- AlB2N3 [Imm2]: DFT (LDA) computed band gap 3.00 eV
- WSeTe [Cm]: DFT (LDA) computed band gap 0.60 eV
- Zn3CdGeO6 [R3m], constrained to the CdZn3SnO6 lattice: DFT-HSE06 computed band gap 1.31 eV
- CuRu [P4/mmm]: DFT-PBEsol computed band gap 0.00 eV
- RuMo3Nb4 [Pmmm]: PBEsol+DMFT computed band gap 0.00 eV
- Ba2Cu2Cd2S5 [C2/m]: DFT-HSE06 computed band gap 2.19 eV [measured: band gap = 2.21 eV (UV-vis diffuse reflectance)]
- In4BrCl3 [Cm]: DFT-HSE06 computed band gap 1.95 eV
- GaBAs2 [P3m1], (0001) biaxial strain, ε = -1.2%: DFT-PBEsol computed band gap 0.00 eV
- AlLaSeS [Pm], (001) biaxial strain, ε = +0.8%: DFT-PBEsol computed band gap 0.21 eV
- Al5Cu [P-62m]: MS1 computed band gap 0.00 eV
- CdKSbBrCl5 [P1]: HISS computed band gap 4.52 eV
- InS [Pnnm], +1% biaxial strain in the (001) plane, other dimensions held: DFT-HSE06 computed band gap 2.21 eV [measured: unstrained InS (β, orthorhombic, Pnnm): band gap = 2.07 eV (indirect)]
- HfSc2MgN4 [P2/m], +2% strain applied along the [100] axis: HISS+SOC computed band gap 1.20 eV
- In2Ag [Fm-3m], constrained to the CuIn2 lattice: DFT-HSE06 computed band gap 0.00 eV [measured: unstrained In2Ag (C16, I4/mcm): band gap = 0 eV (a metal, no gap)]
- rock-salt GaN [Fm-3m], -2% uniaxial strain along [001]: sX-LDA computed band gap 1.50 eV [measured: unstrained GaN (2H, P63mc): band gap = 3.44 eV (direct)]
- Rb3TeF [Pm-3m], (001) plane strained biaxially by +3%, remaining dimensions unchanged: DFT-HSE06 computed band gap 2.68 eV
- cesium tellurate [I4/mmm]: DFT-HSE06 (remark: doubtful: two programs disagree under PBEsol) computed band gap 2.77 eV
- ScPdCuGe2 [I-4m2], -3.6% biaxial strain in the (001) plane: DFT-HSE06 computed band gap 0.00 eV
- Ca4Bi6O13 [Amm2]: DFT-HSE06 computed band gap 2.93 eV [measured: band gap = 2.82 eV (powder, diffuse reflectance)]
- SrPdCd4 [F-43m]: LAK computed band gap 0.00 eV
- Au5Pt [C2/m]: HSE12 computed band gap 0.00 eV
- SrCaMg4Zn2Sn2 [Amm2]: DFT-PBEsol computed band gap 0.00 eV
- GeSbSe3 [R-3], +1% strain applied along the [1-100] axis: sX-LDA computed band gap 0.35 eV
- AlBiSb2S6 [R3m]: HSE06+D3(BJ) computed band gap 0.97 eV
- Pt3TaSc2 [Immm]: DFT-HSE06 computed band gap 0.00 eV
- HgZr5 [P4/mmm], constrained to the Zr5Zn lattice: HISS computed band gap 0.00 eV
- LiYSeTe [P3m1]: DFT-HSE06 computed band gap 2.52 eV
- In2SnAu [Pm]: DFT (LDA) computed band gap 0.00 eV
- BiAlSe [P2_1/m], +1.2% strain applied along the [010] axis: SCAN computed band gap 0.80 eV
- scheelite-type calcium tungstate: DFT-HSE06 computed band gap 5.71 eV
- TaZrZn [Cmme], constrained to the MgZrTa lattice: HSE12 computed band gap 0.00 eV
- PdTiB [P-3m1]: HISS computed band gap 0.00 eV